How well do first-principles methods describe CeB2C2 (P4/mbm)?

Lattice constant c: experiment: 3.865 Å (tetragonal, 300 K, neutron powder diffraction); 3.86 Å (diffraction); 3.844 Å (diffraction) | calculated: GGA-PBE 3.768 Å
Volume: experiment: 11.22 Å³/atom (diffraction) | calculated: r²SCAN+rVV10 10.9 Å³/atom; r2SCAN meta-GGA 11 Å³/atom; GGA-PBEsol 10.52 Å³/atom; PET-OMat-S (machine-learned potential) 10.84 Å³/atom; SevenNet-0 (machine-learned potential) 10.81 Å³/atom; GGA-PBE 10.89 Å³/atom
Lattice constant a: experiment: 5.395 Å (tetragonal, 300 K, neutron powder diffraction); 5.39 Å (diffraction); 5.396 Å (diffraction) | calculated: GGA-PBE 5.376 Å